First-principles data

Q: What does r2SCAN+D3(BJ) give for Ta3Bi4LiO14 (space group C2/c, #15)?
A: The volume is 13.4 Å³ per atom.

Task: estimate the rVV10 result for C4H8N10O8 (space group P-1, #2) ((010)-plane biaxial strain: -1.6%).
Answer: volume 9.5 Å³ per atom
Experiment gives unstrained C4H8N10O8 (P-1) a volume of 9.79 Å³/atom (296 K, diffraction).

Task: estimate the HSE result for AlZnTi (space group P6_3/mmc, #194) (-2% strain applied along the [1-100] axis).
Answer: volume 15.2 Å³ per atom

Q: What does HSE06+D3 give for GeF4 (space group C2/c) (remark: doubtful: two programs disagree under rVV10)?
A: The volume is 15.7 Å³ per atom.
In the lab, GeF4 (I-43m) shows a volume of 16.50 Å³/atom (diffraction).